First-principles data

Mo<sub>5</sub>Pt<sub>3</sub> in Cmmm by HSE06 → bulk modulus 302 GPa
BaSrPdGa in R3m by vdW-DF3-opt1 → density of states within about 0.2 eV of the Fermi level 1.005 states/eV per atom, mean Fermi velocity 3.117 10⁵ m/s
BaAu<sub>2</sub>Ga<sub>2</sub> in I4/mmm by SevenNet-0 (machine-learned potential) → volume 24.1 Å³/atom
Y<sub>3</sub>ZnGa<sub>3</sub>Ge<sub>2</sub> in P-62m by r²SCAN → density of states within about 0.2 eV of the Fermi level 0.305 states/eV per atom
HgAlGaSe<sub>2</sub> in C2/m by r²SCAN → longitudinal speed of sound in a polycrystal 2.490 km/s, transverse speed of sound in a polycrystal 1.391 km/s, elastic Debye temperature 152.0 K
CaGe in Cmcm by r²SCAN → volume 24.6 Å³/atom
Zr2CuZn in P4/mmm by mBEEF → formation energy -0.23 eV/atom
Sc<sub>6</sub>YBiO<sub>12</sub> in R-3 by MACE-MPA-0 (machine-learned potential) (remark: without LO-TO splitting) → highest zone-center phonon 582 cm-1
MnRh<sub>2</sub>In in R-3m by r²SCAN → volume 15.3 Å³/atom
Sr<sub>4</sub>CaTe<sub>5</sub> in I4/mmm by PBEsol (remark: without LO-TO splitting) → highest zone-center phonon 173 cm-1
AgSn in P4/nmm by r²SCAN-L (remark: doubtful: it relaxed to a cell whose proportions differ from the given one's by over 8%) → volume 22.7 Å³/atom
Ba<sub>3</sub>ZnN<sub>2</sub>O in P4/mmm by TM → volume 21.8 Å³/atom
Cd<sub>5</sub>S<sub>2</sub>Se<sub>3</sub> in R3m, -1% biaxial strain in the (0001) plane by PBEsol → lowest optical phonon at the zone centre (negative if imaginary) 24.27 cm⁻¹
Mn<sub>2</sub>Al<sub>2</sub>SiGe in Imma by SevenNet-l3i5 (machine-learned potential) → shear modulus (Hill average) 38.61 GPa, Young's modulus (Hill average) 106.3 GPa, highest zone-centre vibration of the computed cell 393.4 cm⁻¹, energy of mixing from MnAlGe and MnAlSi in the P4/nmm structure 3.748 meV/atom, Poisson's ratio (Hill average) 0.377, longitudinal speed of sound in a polycrystal 6.204 km/s
Ca<sub>2</sub>TlIO<sub>6</sub> in R3 by HSE06 → volume 15.6 Å³/atom
Na<sub>3</sub>CuAgAuC<sub>6</sub> in Cm by PBEsol → bulk modulus 46 GPa
LaGaSe2 in P21, +3% biaxial strain in the (001) plane, other dimensions held by PBEsol (remark: without LO-TO splitting) → highest zone-center phonon 209 cm-1
CdHg<sub>3</sub>Zn<sub>2</sub>Se<sub>6</sub> in P1 by r²SCAN → theoretical band gap 0.26 eV
Sr<sub>2</sub>RhAuN in P4/mmm by PET-OMat-S (machine-learned potential) → lowest optical phonon at the zone centre (negative if imaginary) 40.55 cm⁻¹
SrVNO<sub>2</sub> in Ima2 by PET-OMAD-S (machine-learned potential) (remark: doubtful: it relaxed to a cell whose proportions differ from the given one's by over 8%; without LO-TO splitting) → highest zone-center phonon 872 cm-1
GaAl<sub>2</sub>N<sub>3</sub> in I4/mmm, at 20 GPa by PET-MAD-S 1.6 (machine-learned potential) (remark: without LO-TO splitting) → highest zone-center phonon 770 cm-1
θ-Al<sub>2</sub>O<sub>3</sub> in C2/m, -1.5% uniaxial strain along [010], other dimensions held by HSE06+BSE → binding energy of the lowest direct exciton 0.559 eV, energy of the lowest bright exciton 6.467 eV, refractive index at 589 nm with excitons 1.771 [lab value: unstrained Al2O3 (R-3c): exciton binding 0.13 eV (from a model of the critical points, by vacuum ultraviolet spectroscopy); unstrained Al2O3 (phase not stated): refractive index 1.76 (at 760 nm)]
Hf3Ir6Zn2Ga in Immm by HSE06 → volume 15.5 Å³/atom
ZnFe<sub>7</sub>N<sub>2</sub> in I4/mmm by PET-OMat-S (machine-learned potential) → bulk modulus 170 GPa
Sr<sub>2</sub>HfZrP<sub>4</sub> in P2/m by MACE-MPA-0 (machine-learned potential) → shear modulus (Hill average) 50.24 GPa, Young's modulus (Hill average) 124.6 GPa, Poisson's ratio (Hill average) 0.240, longitudinal speed of sound in a polycrystal 5.343 km/s, transverse speed of sound in a polycrystal 3.126 km/s, elastic Debye temperature 363.1 K
Ga<sub>3</sub>VO<sub>7</sub> in R3m by GFN1-xTB (tight binding) → shear modulus (Hill average) 24.63 GPa, Young's modulus (Hill average) 68.56 GPa, elastic constant C11 167.3 GPa, elastic constant C12 81.11 GPa, elastic constant C13 70.77 GPa, elastic constant C33 172.4 GPa
In<sub>5</sub>P<sub>4</sub>Sb in Cm by PET-OMAD-S (machine-learned potential) → elastic Debye temperature 257.0 K
Ca<sub>2</sub>Au<sub>2</sub>AsBi in P3m1 by OFR2 → volume 23.4 Å³/atom
LiCa<sub>2</sub>AgBr<sub>6</sub> in R3, +1.5% uniaxial strain along [1-100] by PET-OMat-S (machine-learned potential) → energy relative to the unstrained cell 0.408 meV/atom, uniaxial stress, positive in tension 0.303 GPa
ICl in Cmcm by rVV10 (remark: doubtful: it relaxed to a cell whose proportions differ from the given one's by over 8%) → volume 33.8 Å³/atom [lab value: ICl (P21/c): volume 35.72 Å³/atom (diffraction)]
CsCP in R3m by r²SCAN → hole mass (harmonic mean over directions) 1.914 m_e, highest zone-centre vibration of the computed cell 1236 cm⁻¹
RaPbSe2 in R-3m, rhombohedral by r²SCAN → theoretical smallest direct gap 1.926 eV